PBEsol run on Ga6PSb5 [No. 25] finished: formation enthalpy = -0.14 eV/atom
HSE06 run on InGaY4Sb6 [No. 8] (remark: doubtful: it includes the strain energy of another functional's geometry) finished: formation enthalpy = -0.68 eV/atom
PET-OMAD-S (machine-learned potential) run on Y2ScAl6 [No. 191] finished: formation enthalpy = -0.46 eV/atom
HSE06 run on BaCaNi2Ru2Ge4 [No. 21] finished: formation enthalpy = -0.52 eV/atom
PET-OMAD-S (machine-learned potential) run on MgPtCuPb [No. 216] finished: formation enthalpy = -0.13 eV/atom
r2SCAN run on CsKMg2SbAs [No. 44] finished: formation enthalpy = -0.78 eV/atom
HSE06 run on BaZn2Ge2 [No. 139] finished: formation enthalpy = -0.43 eV/atom
PET-OMAD-S+D3(BJ) (machine-learned potential) run on Mg2SeBr2 [No. 164] finished: formation enthalpy = -1.58 eV/atom
WC run on LiAgO2 [No. 12] (remark: doubtful: it includes the strain energy of another functional's geometry) finished: formation enthalpy = -0.79 eV/atom
HSE06 run on YZn3 [No. 221] finished: formation enthalpy = -0.23 eV/atom; vs experimental value: YZn3 (Pnma): formation enthalpy = -160 kJ/mol, or -0.41 eV per atom (give or take 0.02, extrapolated from higher temperatures, at 298 K, from the vapour pressure of zinc)
rev-vdW-DF2 run on In6NP5 [P3m1] (remark: doubtful: it includes the strain energy of another functional's geometry) finished: formation enthalpy = -0.08 eV/atom
OFR2 run on In3BP3As [No. 38] finished: formation enthalpy = -0.10 eV/atom
PET-MAD-S 1.6+D3(BJ) (machine-learned potential) run on SnPtS2Se2 [No. 12] finished: formation enthalpy = -0.48 eV/atom
r2SCAN+D3(BJ) run on Ba2CaSrNb2O9 [No. 164] finished: formation enthalpy = -3.15 eV/atom
r2SCAN+D3(BJ)-ATM+SOC run on VRh2Cu [No. 40] finished: formation enthalpy = -0.25 eV/atom
LDA+SOC run on PbCdSe2 [No. 156] (remark: doubtful: it includes the strain energy of another functional's geometry) finished: formation enthalpy = -0.38 eV/atom
r2SCAN run on ZnMoN2 [No. 194] finished: formation enthalpy = -0.42 eV/atom
LDA run on Mg3ZnO4 [No. 166] finished: formation enthalpy = -2.81 eV/atom
HSE06 run on Zr2N2S [No. 139] finished: formation enthalpy = -1.68 eV/atom
rSCAN run on Hf3Pt2 [No. 164] finished: formation enthalpy = -0.80 eV/atom
HSE06 run on Hf2ZrNbN4 [No. 156] (remark: doubtful: it includes the strain energy of another functional's geometry) finished: formation enthalpy = -1.61 eV/atom
LDA run on Sc3Ga [No. 221] finished: formation enthalpy = -0.37 eV/atom
MACE-MPA-0 (machine-learned potential) run on ScInSSe [R3m] finished: formation enthalpy = -1.24 eV/atom
LAK run on Ti2SnS6 [No. 164] (remark: doubtful: it includes the strain energy of another functional's geometry) finished: formation enthalpy = -1.15 eV/atom
r2SCAN run on Hf2AgGa [Fm-3m] finished: formation enthalpy = -0.19 eV/atom
r2SCAN run on Ti2Ru3Sn [No. 164] finished: formation enthalpy = -0.72 eV/atom
PET-OMat-S (machine-learned potential) run on Cu3NiAl8 [No. 221] finished: formation enthalpy = -0.26 eV/atom
HSE06 run on Li2TlAsO4 [I-42m] finished: formation enthalpy = -1.61 eV/atom
MS0 run on ZrCu2Sn [No. 194] (remark: doubtful: it includes the strain energy of another functional's geometry) finished: formation enthalpy = -0.40 eV/atom
MACE-MPA-0 (machine-learned potential) run on Ca2Pd2Li [Immm] finished: formation enthalpy = -0.63 eV/atom
WC run on NbRuFe4 [F-43m] (remark: doubtful: it includes the strain energy of another functional's geometry) finished: formation enthalpy = -0.03 eV/atom
PBEsol run on Ga4C2SSe [No. 82] (remark: doubtful: two programs disagree under PBEsol) finished: formation enthalpy = -0.13 eV/atom